DFT results

formula, space group, measured, functional, result
Nb3Pb, No. 221, Nb3Pb (Pm-3n): formation enthalpy = -41.6 kJ/mol (high-temperature direct synthesis calorimetry), PET-OMAD-S (machine-learned potential), E_form 0.15 eV per atom
ZrSi4N5, R-3m, -, PBE, calculated density 4.343 g/cm³; nearest-neighbor distance averaged over all atoms 1.957 Å; unit-cell edge length a 2.865 Å; unit cell dimension c 44.15 Å; average distance from the Si site to its 6 nearest neighbors 2.187 Å